Crystal, Space group, Theory, Remark, Result, lab value
BaLa4Cu5O12, P4/m, r2SCAN and HSE06, -, clamped-ion dielectric permittivity ε(∞) 5.13; ionic dielectric constant 17.1; RI 2.27; Δn 0.084; optical reflectivity at photon energies below E_g 0.150; electronic polarizability 39.9 Å³ per formula unit, -
SrZn(SeO₃)₂, P2₁/c, DFT-r2SCAN, -, clamped-ion dielectric permittivity ε(∞) 3.05; ionic dielectric constant 4.26; RI 1.75; Δn 0.028; optical reflectivity at photon energies below E_g 0.074; electronic polarizability 15.2 Å³ per formula unit, -
ZnFe(CO₃)₂, P1̄, r2SCAN+U and HSE06, -, clamped-ion dielectric permittivity ε(∞) 3.14; ionic dielectric constant 5.34; RI 1.77; Δn 0.223; optical reflectivity at photon energies below E_g 0.078; electronic polarizability 9.51 Å³ per formula unit, -
Tm₂CdS₄, Fd3̄m, DFT-HSE06, -, clamped-ion dielectric permittivity ε(∞) 5.27; RI 2.30; Δn 0.000; optical reflectivity at photon energies below E_g 0.155; electronic polarizability 24.1 Å³ per formula unit, -
Na₂CN₂, C2/m, DFT-r2SCAN, -, clamped-ion dielectric permittivity ε(∞) 2.64; ionic dielectric constant 3.48; RI 1.62; Δn 0.316; optical reflectivity at photon energies below E_g 0.057; electronic polarizability 5.38 Å³ per formula unit, -
MnSb₂F₁₂, P1̄, DFT-HSE06, -, clamped-ion dielectric permittivity ε(∞) 2.14; RI 1.46; Δn 0.004; optical reflectivity at photon energies below E_g 0.035; electronic polarizability 13.1 Å³ per formula unit, -
CaCr₂Se₄, P2/m, r2SCAN and HSE06, -, clamped-ion dielectric permittivity ε(∞) 7.98; ionic dielectric constant 4.97; RI 2.83; Δn 0.590; optical reflectivity at photon energies below E_g 0.228; electronic polarizability 26.8 Å³ per formula unit, -
SrMoO4, P21/c, DFT-r2SCAN, -, clamped-ion dielectric permittivity ε(∞) 3.23; ionic dielectric constant 5.84; RI 1.80; Δn 0.061; optical reflectivity at photon energies below E_g 0.081; electronic polarizability 9.50 Å³ per formula unit, "SrMoO4 (scheelite, I41/a): refractive index = 1.94 (single crystal)"
Ba₂Cu₂ThS₅, C2/m, DFT-HSE06, -, clamped-ion dielectric permittivity ε(∞) 5.78; RI 2.40; Δn 0.161; optical reflectivity at photon energies below E_g 0.170; electronic polarizability 35.2 Å³ per formula unit, -
GeO, Pbcm, DFT-HSE06, -, clamped-ion dielectric permittivity ε(∞) 5.43; RI 2.33; Δn 0.207; optical reflectivity at photon energies below E_g 0.160; electronic polarizability 4.23 Å³ per formula unit, GeO (amorphous): refractive index = 1.78
Ag₂ScAlTe₄, I4̄, r2SCAN and r2SCAN+rVV10, -, clamped-ion dielectric permittivity ε(∞) 7.71; ionic dielectric constant 2.15; RI 2.78; Δn 0.005; optical reflectivity at photon energies below E_g 0.221; electronic polarizability 42.0 Å³ per formula unit, -
Er₂O₂Se, P3̄m1, DFT-r2SCAN, -, clamped-ion dielectric permittivity ε(∞) 5.09; ionic dielectric constant 8.03; RI 2.26; Δn 0.003; optical reflectivity at photon energies below E_g 0.149; electronic polarizability 11.4 Å³ per formula unit, -
CsClO₃, R3m, DFT-r2SCAN, -, clamped-ion dielectric permittivity ε(∞) 2.44; ionic dielectric constant 2.87; RI 1.56; Δn 0.102; optical reflectivity at photon energies below E_g 0.048; electronic polarizability 7.58 Å³ per formula unit, "refractive index = 1.508 (powder, at 589 nm, along c, grain immersion in white light)"
SrCoGe2O6, C2/c, r2SCAN+U and HSE06, -, clamped-ion dielectric permittivity ε(∞) 3.34; ionic dielectric constant 6.20; RI 1.83; Δn 0.038; optical reflectivity at photon energies below E_g 0.086; electronic polarizability 13.2 Å³ per formula unit, -
MgZn₂WO₆, R3, DFT-HSE06, -, clamped-ion dielectric permittivity ε(∞) 4.27; RI 2.07; Δn 0.017; optical reflectivity at photon energies below E_g 0.121; electronic polarizability 13.3 Å³ per formula unit, -
Rb₃As, P6₃/mmc, DFT-HSE06, -, clamped-ion dielectric permittivity ε(∞) 6.34; RI 2.52; Δn 0.204; optical reflectivity at photon energies below E_g 0.186; electronic polarizability 25.5 Å³ per formula unit, -
CaSnV2O8, C2/m, DFT-HSE06, -, clamped-ion dielectric permittivity ε(∞) 3.40; RI 1.84; Δn 0.067; optical reflectivity at photon energies below E_g 0.088; electronic polarizability 18.0 Å³ per formula unit, -
MgTe6O13, R-3, DFT-r2SCAN, -, clamped-ion dielectric permittivity ε(∞) 4.74; ionic dielectric constant 19.4; RI 2.18; Δn 0.137; optical reflectivity at photon energies below E_g 0.137; electronic polarizability 38.1 Å³ per formula unit, -
Cu₂MoS₄, P4̄2m, DFT-HSE06, -, clamped-ion dielectric permittivity ε(∞) 5.79; RI 2.41; Δn 0.435; optical reflectivity at photon energies below E_g 0.170; electronic polarizability 21.8 Å³ per formula unit, -
MgGe2O5, C2/c, DFT-HSE06, -, clamped-ion dielectric permittivity ε(∞) 3.35; RI 1.83; Δn 0.036; optical reflectivity at photon energies below E_g 0.086; electronic polarizability 8.86 Å³ per formula unit, -
LaAu₃Sc₄O₁₂, Im3̄, DFT-HSE06, -, clamped-ion dielectric permittivity ε(∞) 5.15; RI 2.27; Δn 0.000; optical reflectivity at photon energies below E_g 0.151; electronic polarizability 33.5 Å³ per formula unit, -
SrMn₂P₂, I4/mmm, DFT-HSE06, -, clamped-ion dielectric permittivity ε(∞) 10.0; RI 3.16; Δn 0.122; optical reflectivity at photon energies below E_g 0.270; electronic polarizability 17.7 Å³ per formula unit, -
alpha-K₂Te₂, -, r2SCAN and r2SCAN+rVV10, -, clamped-ion dielectric permittivity ε(∞) 4.37; ionic dielectric constant 1.88; RI 2.09; Δn 0.825; optical reflectivity at photon energies below E_g 0.124; electronic polarizability 21.1 Å³ per formula unit, -
EuPS3, P21/c, r2SCAN and HSE06, -, clamped-ion dielectric permittivity ε(∞) 4.95; ionic dielectric constant 3.57; RI 2.22; Δn 0.031; optical reflectivity at photon energies below E_g 0.144; electronic polarizability 15.8 Å³ per formula unit, -
Zn₃MnFe₈O₁₆, P4̄m2, DFT-HSE06, -, clamped-ion dielectric permittivity ε(∞) 4.90; RI 2.21; Δn 0.012; optical reflectivity at photon energies below E_g 0.143; electronic polarizability 41.0 Å³ per formula unit, -
CaAgGaF6, P-31c, DFT-HSE06, -, clamped-ion dielectric permittivity ε(∞) 2.16; RI 1.47; Δn 0.034; optical reflectivity at photon energies below E_g 0.036; electronic polarizability 8.68 Å³ per formula unit, -
Ba₂Ti₇O₁₆, R3̄, DFT-r2SCAN, has imaginary modes, clamped-ion dielectric permittivity ε(∞) 6.47; RI 2.54; Δn 0.099; optical reflectivity at photon energies below E_g 0.190; electronic polarizability 43.0 Å³ per formula unit; highest infrared-active longitudinal optical mode frequency 744 1/cm, -
AcCl₃, P6₃/m, DFT-HSE06, -, clamped-ion dielectric permittivity ε(∞) 3.21; RI 1.79; Δn 0.061; optical reflectivity at photon energies below E_g 0.080; electronic polarizability 11.6 Å³ per formula unit, -
Ag₂BeSiS₄, I4̄, DFT-r2SCAN, -, clamped-ion dielectric permittivity ε(∞) 5.86; ionic dielectric constant 2.55; RI 2.42; Δn 0.101; optical reflectivity at photon energies below E_g 0.172; electronic polarizability 22.6 Å³ per formula unit, -
AgBi₂F₈, C2/m, r2SCAN and HSE06, -, clamped-ion dielectric permittivity ε(∞) 3.58; ionic dielectric constant 34.8; RI 1.89; Δn 0.465; optical reflectivity at photon energies below E_g 0.095; electronic polarizability 16.3 Å³ per formula unit, -
CaFeSn(PO4)3, R3c, DFT-HSE06, -, clamped-ion dielectric permittivity ε(∞) 2.83; RI 1.68; Δn 0.010; optical reflectivity at photon energies below E_g 0.065; electronic polarizability 21.4 Å³ per formula unit, -
Zn₄CoO₅, P3m1, r2SCAN+U and PBEsol+U, -, clamped-ion dielectric permittivity ε(∞) 5.25; ionic dielectric constant 4.57; RI 2.29; Δn 0.018; optical reflectivity at photon energies below E_g 0.154; electronic polarizability 16.6 Å³ per formula unit, -